NbRh3Ga2 [#123], constrained to the VRh3Ga2 lattice
functional: r2SCAN
average nearest-neighbor distance ⟨dNN⟩: 2.569 angstrom
avg. NN distance at the Nb site (12 neighbors): 2.794 angstrom

BaAlSnH [P3m1]
functional: PET-OMat-S+D3(BJ) (machine-learned potential)
Voigt–Reuss–Hill shear modulus: 33.66 GPa
VRH Young's modulus: 79.49 GPa
stiffness matrix element C11: 107.3 GPa
stiffness matrix element C12: 21.81 GPa
stiffness matrix element C13: 22.69 GPa
stiffness matrix element C33: 49.00 GPa

MoNiCu2 [P4mm]
functional: PET-OMat-S (machine-learned potential)
formation energy per atom: 0.06 eV/atom

Cs2RbInF6 [#225]
functional: PBEsol
remark: without LO-TO splitting
top zone-centre optical mode: 493 cm^-1

LiBiOSe [#129], -2.25% biaxial (001) strain at constant perpendicular cell length
functional: MS1
computed direct band gap: 1.931 eV

Pb4As2ClBr [#10]
functional: vdW-DF3-opt1
volume: 29.3 A^3/atom

Rb2AuCl [#63], +2.4% [010] uniaxial strain
functional: r2SCAN
E_strain: 1.492 meV atom⁻¹
uniaxial stress (tension positive): 0.525 GPa

Ba4N2HCl [#166]
functional: PBEsol
lowest zone-centre optic mode frequency (negative when imaginary): 22.29 cm^-1

SrCaCd2 [#225], constrained to the SrCaAg2 lattice
functional: optPBE-vdW
remark: without LO-TO splitting
top zone-centre optical mode: 165 cm^-1

TiVMo2N2 [Imm2]
functional: r2SCAN
volume: 11.4 A^3/atom

Be3Zn2Te5 [#160]
functional: r2SCAN
lowest zone-centre optic mode frequency (negative when imaginary): 36.45 cm^-1
average high-frequency dielectric constant: 7.231
n∞ (orientational average): 2.689
optical birefringence (extraordinary minus ordinary): 0.014

InGa3P3Sb [R3m], on the lattice of InAl3P3Sb
functional: PBEsol
remark: without LO-TO splitting
top zone-centre optical mode: 354 cm^-1

Ta2Se3 [P21/m], -3% biaxial strain in the (010) plane
functional: r2SCAN
volume: 19.6 A^3/atom

InGa6P7 [#44]
functional: r2SCAN
direction-averaged hole mass mh (harmonic mean): 0.277 m0
Voigt–Reuss–Hill shear modulus: 53.31 GPa
VRH Young's modulus: 132.0 GPa
polycrystalline Poisson's ratio ν (Hill average): 0.238
empirical Vickers hardness estimate: 8.049 GPa

Hf2TaNbGe2 [#71], under +1.5% shear between [001] and [010]
functional: PBEsol
remark: without LO-TO splitting
top zone-centre optical mode: 281 cm^-1

chalcopyrite ZnGeN2
functional: PBEsol
remark: without LO-TO splitting
top zone-centre optical mode: 743 cm^-1
lab value: ZnGeN2 (Pna21): highest zone-centre phonon = 785.9 cm⁻¹ (single crystal, polarized micro-Raman)

MgZr2Au [P4mm]
functional: HSE12s
computed band-gap energy: 0.00 eV

beta-Co2As2O7 [C2/m], at 10 GPa
functional: r2SCAN
largest single-site spin moment (m_max): 2.639 μB

PbTi2SnO6 [#38]
functional: LDA
remark: doubtful: it relaxed to a cell whose proportions differ from the given one's by over 8%
volume: 12.3 A^3/atom

K2PbZrTe4 [P2/m]
functional: PBEsol
computed direct band gap: 0.315 eV

Hf2TiC3 [I4/mmm], on the lattice of Hf2ZrC3
functional: vdW-DF-cx
density of states N(E) averaged over approximately EF ± 0.2 eV: 0.147 states/eV per atom

iridarsenite (IrAs2) [#14]
functional: r2SCAN
Debye temperature from elastic constants: 408.1 K

CrFePt2 [#119]
functional: PET-OMat-S (machine-learned potential)
bulk modulus K: 195 GPa

Cu3Ni [I4/mmm]
functional: revTPSS
volume: 11.0 A^3/atom

graphite (C) [P63/mmc], +2% uniaxial strain along [1-100]
functional: HSE06
computed band-gap energy: 0.00 eV
lab value: unstrained C (graphite, P63/mmc): band gap = 0.0 eV (0 K)

Mg2Cd2SeTe3 [#42]
functional: PBEsol
volume: 32.0 A^3/atom

CdBe7S5Se3 [#156], (0001) biaxial strain, ε = +0.5%
functional: v2-sregTM
computed band-gap energy: 2.14 eV

GaSiP [#160]
functional: HSE06
computed band-gap energy: 1.67 eV

Ti5VCN5 [#156]
functional: PBEsol
stiffness matrix element C33: 539.6 GPa
stiffness matrix element C44: 226.3 GPa
polycrystalline Poisson's ratio ν (Hill average): 0.225
speed of sound (longitudinal, polycrystalline): 10.12 km/s
isotropic aggregate VS: 6.033 km/s
Debye temperature from elastic constants: 947.4 K

Al5PSb4 [R3m]
functional: optB86b-vdW
conduction-band effective mass: 0.14 m0

K3CrMo2O6 [#12]
functional: PBEsol+DMFT
remark: not the ground state
maximum long-time d-shell magnetic moment in the paramagnetic phase: 2.803 μB
maximum equal-time d-shell moment: 2.961 μB

Mg6TiO8 [Fm-3m], -0.75% uniaxial strain along [001]
functional: HSE06+BSE
binding energy of the lowest Q = 0 exciton: 1.860 eV
first bright exciton energy EX: 3.870 eV
refractive index n at 589 nm with electron-hole interaction: 1.899